r²SCAN+rVV10 predicts that Fe3As2O8 in P-1 (remark: doubtful: it includes the strain energy of another functional's geometry) has a formation enthalpy of -1.38 eV per atom.
MVS predicts that α′-Ag3In (under uniaxial strain of +1.2% in the [111] direction) has a DOS within ~0.2 eV of E_F of 0.285 states/eV per atom and an average v_F of 12.89 10⁵ m/s.
DFT-r2SCAN gives Mg2Be2ZnTe5 in No. 160 (under 1 GPa) an a of 3.968 Å, a c-axis lattice parameter of 49.72 Å, a crystal density of 5.657 g/cm³, a nearest-neighbor distance averaged over all atoms of 2.779 Å, a shortest Mg–X distance (X in the first shell) of 2.897 Å and a first-shell Mg bond distance (max.) of 2.953 Å.
DFT-r2SCAN gives PdO2F in No. 20 (+1.5% isotropic strain within the (010) plane) an a of 5.723 Å, a b lattice parameter of 6.403 Å, a c-axis lattice parameter of 5.141 Å, a crystal density of 5.551 g/cm³, a nearest-neighbor distance averaged over all atoms of 1.673 Å and a shortest O–X distance (X in the first shell) of 1.314 Å.
DFT-PBEsol predicts that MnN2Se2 in P-3m1 (-3% biaxial strain in the (0001) plane) has a magnetic moment of 0.55 μB per atom.
PET-OMat-S (machine-learned potential) gives YPt5 in No. 8 a volume per atom of 17.7 Å³/atom.
DFT-PBEsol predicts that Cs2PdMgBr6 in No. 139 has a reflectance R at λ = 589 nm of 20.37 %, a real part of the complex refractive index at 589 nm of 2.135, an absorption index k at 589 nm of 0.947, a real part of the complex refractive index at 193 nm of 2.347 and an absorption index k at 193 nm of 0.718.
PET-OMAD-S (machine-learned potential) gives Ag3Pd2Sn in No. 5 (under 5 GPa) a volume per atom of 16.0 Å³/atom.
In experiments on CO2 (Pa-3), the volume is 14.82 Å³/atom (150 K, diffraction). HSE06+D3 predicts that CO2 in Pa-3 has a volume per atom of 15.3 Å³/atom.
TASK predicts that Mg2GeS4 in No. 164 has a m_e* of 0.52 m₀.
DFT-PBEsol predicts that MgHgZn2TeSe3 in No. 8 (-3% isotropic strain within the (001) plane) has a calculated smallest direct gap of 0.736 eV.
DFT-HSE06 gives LiGaTe2 in I4/mcm (remark: doubtful: it includes the strain energy of another functional's geometry) a formation enthalpy of -0.62 eV per atom.
MACE-MPA-0 (machine-learned potential) predicts that BaCdZnBi2 in No. 36 has a G_VRH of 9.82 GPa, an E_Hill of 26.74 GPa, a Poisson's ratio (Voigt–Reuss–Hill average) of 0.362, a v_L (polycrystal) of 2.468 km/s, a transverse sound velocity v_t of the polycrystalline aggregate of 1.148 km/s and an elastic-constant Debye temperature T_D of 120.4 K.
rev-vdW-DF2 gives Mn3PtNi2 in No. 51 a DOS within ~0.4 eV of E_F of 0.782 states/eV per atom, an electron spin polarization in an energy window around E_F of -25.97 % and a highest spin moment of any atom of 3.566 μ_B.
DFT-r2SCAN predicts that SnPtS4 in No. 115 (under uniaxial strain of +1% in the [001] direction) has a volume per atom of 22.2 Å³/atom.
When LuTaO4 (P2/c) is measured, the volume is 11.92 Å³/atom (diffraction). DFT-r2SCAN gives lutetium tantalate (LuTaO4) in No. 36 a volume per atom of 13.1 Å³/atom.
PBEsol+DMFT gives C4H12CuN2O4 in No. 14 (under 0.5 GPa) a calculated bandgap energy of 2.84 eV.
As measured, unstrained LiN3 (C2/m) has a highest zone-centre phonon of 2092 cm⁻¹ (infrared-active asymmetric azide stretch). DFT-PBEsol predicts that lithium azide (LiN3) in No. 166 ([0001]–[1-100] shear strain: +3.38%) (remark: without LO-TO splitting) has a highest phonon wavenumber at q = 0 (without LO–TO splitting) of 2275 cm-1.
DFT-r2SCAN predicts that Sn2InN in R3m has a DOS within ~0.2 eV of E_F of 0.339 states/eV per atom and an average v_F of 8.746 10⁵ m/s.
GW (G₀W₀@r²SCAN) predicts that Ca3HfTiO7 in No. 107 (under 16 GPa) has a calculated smallest direct gap of 4.295 eV.
DFT-PBEsol gives Co2In3 in P-3m1 a magnetic moment of 0.13 μB per atom.
DFT-HSE06 gives Cd3S2Te in No. 8 (chemically ordered, P1) a calculated bandgap energy of 1.38 eV.
PET-OMat-S (machine-learned potential) gives RhPtNiGa in No. 216 (+1.5% isotropic strain within the (110) plane) a strain energy per atom of 5.505 meV/atom and an average in-plane normal stress (+ tensile, − compressive) of 4.152 GPa.
PET-OMAD-S (machine-learned potential) gives In2ScBN4 in No. 160 a formation enthalpy of -0.32 eV per atom.